[r²SCAN] FeCo3 (I4/mmm): density of states within about 0.2 eV of the Fermi energy = 0.622 states/eV per atom, spin polarization ratio near the Fermi energy = -57.94 %, G_VRH = 66.75 GPa, VRH-averaged elastic modulus E = 180.2 GPa, elastic modulus C11 = 232.6 GPa, elastic modulus C12 = 191.1 GPa
[r²SCAN+SOC] Cu3SbS4 (Pmn21), Pb substituting for Sb, 1 in 4: density of states within about 0.4 eV of the Fermi energy = 0.311 states/eV per atom
[HSE] IrNi2Sb6 (P-31m): density of states within about 0.4 eV of the Fermi energy = 0.236 states/eV per atom
[r²SCAN+D3(BJ)-ATM+SOC] rock-salt cadmium selenide, Br_Se, site fraction 1/16 (remark: doubtful: it includes the strain energy of another functional's geometry): substitution energy E_sub = -0.7 eV
[optB88-vdW] CuCNS (P63mc), Br substituting for N, 1 in 8: calculated widest band gap in the vicinity of the Fermi level = 0.994 eV, calculated gap between the highest occupied and lowest unoccupied levels = 0.994 eV [experimental value: undoped CuCNS (P63mc): band gap 3.6 eV]
[GGA-PBEsol] (001) Ti2Sn surface (Pnma, #62), slab thickness = 8.6 Å: surface energy γ = 1.9 J/m^2
[HSE] α-germanium telluride (R3m, #160), C_Ge, site fraction 1/27: calculated widest band gap in the vicinity of the Fermi level = 0.734 eV, calculated gap between the highest occupied and lowest unoccupied levels = 0.734 eV [experimental value: undoped GeTe (distorted rock salt, R3m): band gap 0.6 eV]
[TM] (100) LaRhNiP2 surface (P4/nmm, #129), slab thickness = 12.2 Å: electron work function = 3.8 eV
[HSE] In3As2Sb (Cmc21), (110) surface, 8.6 Å film: VBM depth below vacuum = 5.3 eV
[r²SCAN+SOC] Ca2RhN2 (I4/mmm, #139), neutral Ca_Rh, supercell size: 25 atoms, reference: pure elements: E_f = 0.2 eV
[HSE] CsK2Li3Se3O12 (Imm2, #44): atomic volume = 19 Å³ per atom
[GGA-PBEsol] (101) Ba5Mg4Ga surface (P4/mmm, #123), slab thickness = 8.1 Å (remark: doubtful): density of states within about 0.2 eV of the Fermi energy = 1.150 states/eV per atom